Computed values

When aluminum selenide (Al2Se3) (No. 169) is calculated with PET-OMat-S (machine-learned potential), the atomic volume is 26 A^3/atom. Measurements on Al2Se3 (Cc) find a volume of 24.63 Å³/atom (diffraction).
When MgZn2O3 (No. 36) (ε_biax = -2% in the (010) plane) is calculated with DFT-PBE (remark: doubtful), the reciprocal of the direction-averaged inverse hole effective mass is 0.841 m₀.
When nickel bromide (NiBr2) (No. 164) (relaxed from the octahedral 1T phase) is calculated with HSE03, the theoretical band gap is 2.9 eV. When NiBr2 (R-3m) is measured, the band gap is 3.5 eV (single crystal, 100 K, photoconductivity).
When BaSr2O3 (No. 164) (-2% [0001] uniaxial strain) is calculated with GW (G0W0@PBE), the theoretical band gap is 4.2 eV.
We ran SevenNet-0+D3(BJ) (machine-learned potential) on baddeleyite-type titanium dioxide (pressure: 6 GPa) and found that its enthalpy difference with respect to the cubic fluorite structure is -119.0 meV atom⁻¹.
We ran TPSS on AgSbTi2O6 (No. 146) (remark: doubtful: it includes the strain energy of another functional's geometry) and found that its formation energy is -2.1 eV/atom.
When ordered FeNi2Ge0.5Si0.5 (No. 123) (ε_biax = -1% in the (001) plane) is calculated with PET-OMat-S (machine-learned potential), the atomic volume is 11 A^3/atom.
We ran PET-OMAD-S+D3(BJ) (machine-learned potential) on Pb2ZrSnO6 (No. 42) and found that its ΔE relative to the Pmm2 configuration is -14.00 meV atom⁻¹.
When Hf3Co2Si3 (Cmcm) is calculated with SevenNet-0 (machine-learned potential), the formation energy is -0.9 eV/atom.
We ran SevenNet-l3i5 (machine-learned potential) on bixbyite yttrium oxide and found that its formation energy is -3.6 eV/atom. In experiments on Y2O3 (Ia-3), the formation enthalpy is -1905.3 kJ/mol (298 K).
When Co6TaGeSi (P-6) (spins alternating (0001) planes) is calculated with DFT (LDA), the total magnetic moment per atom is 0.0 μB/atom.
We ran DFT (LDA) on MnNBr (No. 187) (pressure: 4 GPa) (remark: not the ground state) and found that its total magnetic moment per atom is 1.3 μB/atom.
We ran MACE-MPA-0 (machine-learned potential) on aluminum nitride (AlN) (No. 205) and found that its formation energy is -1.1 eV/atom. In experiments on AlN (hexagonal, P63mc), the formation enthalpy is -318 kJ/mol (298 K).
When a sheet of GeF4 is calculated with DFT-PBE (remark: without LO-TO splitting), the highest phonon wavenumber at q = 0 (without LO–TO splitting) is 827 cm-1.
When C5Si (No. 156) (ε_biax = +0.75% in the (0001) plane) is calculated with DFT-PBEsol, the lowest zone-centre optic mode frequency (negative when imaginary) is 279.1 cm-1, the average electronic part of the relative permittivity is 6.937, the static refractive index n(0) averaged over directions is 2.634 and the optical birefringence (extraordinary minus ordinary) is -0.038.
We ran DFT-PBEsol on KCo2Mg9 (No. 191) and found that its average DOS within approximately ±0.4 eV of the Fermi level is 0.714 states/eV per atom, its spin polarization P close to the Fermi level is -2.95 % and its largest atomic spin magnetic moment is 0.126 μB.
We ran Tersoff (force field) on Ge7Si (Pmm2) (+1.5% biaxial strain in the (100) plane) and found that its lowest zone-centre optic mode frequency (negative when imaginary) is 109.6 cm-1.
When YW2VO8 (P2/c) is calculated with DFT-r2SCAN, the total magnetic moment per atom is 0.3 μB/atom.
We ran DFT-PBEsol on cubic boron arsenide and found that its static dielectric constant κ is 10.
When Sn2STe (Cm) is calculated with DFT-PBEsol, the atomic volume is 27 A^3/atom.
We ran DFT-PBEsol on ScGaB2N4 (P-42m) (+1.6% uniaxial strain along [110], other dimensions held) and found that its reciprocal of the direction-averaged inverse hole effective mass is 1.244 m₀, its E_strain is 2.637 meV atom⁻¹ and its uniaxial stress (+ tensile, − compressive) is 6.124 GPa.
We ran DFT-PBEsol on cubic strontium fluoride (-2.25% equibiaxial strain in (001), other strain components zero) (remark: without LO-TO splitting) and found that its highest phonon wavenumber at q = 0 (without LO–TO splitting) is 312 cm-1. In experiments on unstrained SrF2 (fluorite, Fm-3m), the highest zone-centre phonon is 383 cm⁻¹ (300 K).
We ran DFT-PBEsol on ordered ZnGa1.5Al0.5O4 (No. 166) (ε_biax = -0.75% in the (0001) plane) and found that its reciprocal of the direction-averaged inverse hole effective mass is 1.950 m₀, its E_strain is 1.575 meV atom⁻¹ and its average of the two in-plane principal stresses (tension taken as positive) is -3.025 GPa.
We ran DFT-PBE on kagome LuMn6Sn6 (P6/mmm) (+1% biaxial strain in the (0001) plane) and found that its total magnetic moment per atom is 1.0 μB/atom.
When Li2TaNbO6 (R-3) (+1.5% uniaxial strain along [1-100], other dimensions held) is calculated with DFT-PBE, the average nearest-neighbour interatomic distance is 2.005 Å, the min. O–1NN distance is 1.993 Å and the maximum first-shell bond length around oxygen is 2.047 Å.
When HfMo3N4 (No. 164) is calculated with optB88-vdW, the average DOS within approximately ±0.2 eV of the Fermi level is 0.373 states/eV per atom.
We ran DFT-PBEsol on cobalt digermanide (CoGe2) (No. 64) and found that its unit-cell parameter a is 10.75 Å, its length of lattice vector b is 5.589 Å, its cell parameter along the c axis is 5.593 Å, its volumetric mass density is 8.070 g/cm^3, its average nearest-neighbour interatomic distance is 2.441 Å and its shortest interatomic distance involving Co is 2.436 Å. In experiments on CoGe2 (face-centered orthorhombic), the density is 7.5 g/cm³.
We ran DFT (LDA) on Ga2NAs (No. 156) (pressure: 2 GPa) and found that its theoretical band gap is 0.0 eV.
We ran DFT-PBEsol on L10 NiPt and found that its atomic volume is 13 A^3/atom.
When BaSrHfSnO6 (P42/mmc) is calculated with DFT-PBEsol, the elastic constant C33 is 319.0 GPa and the elastic constant C44 is 88.09 GPa.
We ran DFT-PBEsol on hcp palladium (No. 194) (+4.5% shear, axes [1-100] and [0001]) (remark: without LO-TO splitting) and found that its highest phonon wavenumber at q = 0 (without LO–TO splitting) is 226 cm-1.
When SnSiO4 (Cmmm) (+2.25% shear strain between [001] and [010]) is calculated with rev-vdW-DF2, the reciprocal of the direction-averaged inverse hole effective mass is 1.553 m₀, the E_strain is 1.140 meV atom⁻¹ and the τ_shear is 1.583 GPa.